Calculations on rock-salt ScN with DFT-PBE yield a Poisson's ratio (Hill average) of 0.191, a longitudinal speed of sound in a polycrystal of 9.796 km/s, a transverse speed of sound in a polycrystal of 6.057 km/s and an elastic Debye temperature of 880.3 K. When it is measured, the Debye temperature is 721 K. Calculations on Cu3Au-type Pt₃Mn with PET-OMat-S (machine-learned potential) yield a shear modulus (Hill average) of 74.18 GPa, a Young's modulus (Hill average) of 196.8 GPa, an elastic constant C11 of 254.7 GPa, an elastic constant C12 of 156.4 GPa, an elastic constant C44 of 97.71 GPa and a Poisson's ratio (Hill average) of 0.327. Calculations on TaYO₄ [I4̄m2, no. 119] with DFT-PBEsol yield a hole mass (harmonic mean over directions) of 2.883 m_e. Calculations on Ni₃Co₄Fe₇ [Pm, no. 6] (shear strain of +0.75% between the [001] and [010] directions) with DFT-PBEsol yield a net moment of 1.8 μB/atom. Calculations on hexagonal diamond Si [P63/mmc] (+1.2% biaxial strain in the (0001) plane) with SevenNet-0 (machine-learned potential) yield a lowest optical phonon at the zone centre (negative if imaginary) of 141.3 cm⁻¹. With hybrid DFT (HSE06), we obtain for PbBi2RuO6 [R32] (at 6 GPa) a largest spin moment on one atom of 1.498 μB. Calculations on Zn2Sb [P4/nmm] with MACE-MPA-0 (machine-learned potential) yield a volume of 21 Å³/atom. Calculations on Si₁₁C [Pm, no. 6] (-1% isotropic strain within the (001) plane) with DFT (r2SCAN) yield a lattice constant a of 6.390 Å, a lattice constant b of 3.683 Å, a lattice constant c of 9.167 Å, a density of 2.470 g/cm³, a mean distance to the nearest neighbour of 2.190 Å and a shortest distance from Si to its first shell of neighbours of 1.940 Å. Calculations on WVSeTe3 [P3m1] (on the lattice of WMoSeTe3) with DFT (LDA) yield a net moment of 0.1 μB/atom. Calculations on W₄Ta [R3̄m, no. 166] with DFT-PBE yield a density of 18.50 g/cm³, a mean distance to the nearest neighbour of 2.759 Å, a lattice constant a of 4.530 Å, a lattice constant c of 13.88 Å and a mean distance from the Ta site to its 8 nearest neighbours of 2.785 Å. With DFT-PBE, we obtain for ZrZnO₃ [R3c, no. 161] (remark: without LO-TO splitting) a top optical phonon of 710 cm-1. Calculations on L12 FePd₃ with DFT-PBE yield a net moment of 1.1 μB/atom. In experiments on it, the saturation moment per atom is 1 μB (Cu3Au type, approximate value). Calculations on Cd2SSe [P4/mmm] with r²SCAN+rVV10 yield a shear modulus (Hill average) of 37.87 GPa, a Young's modulus (Hill average) of 98.05 GPa and a Poisson's ratio (Hill average) of 0.295. With DFT-PBEsol, we obtain for K₂ClBr [C2/m, no. 12] (remark: without LO-TO splitting) a top optical phonon of 150 cm-1. Calculations on YLaCl6 [P-6] with DFT-PBEsol (remark: doubtful) yield a hole mass (harmonic mean over directions) of 1.780 m_e. With HSE06@PBE, we obtain for willemite-II Si₃N₄ (+3% isotropic strain within the (001) plane) a calculated smallest direct gap of 5.438 eV. Experimentally, unstrained Si3N4 (cubic spinel, Fd-3m) has a band gap of 4.8 eV (powder, soft X-ray absorption and emission spectroscopy).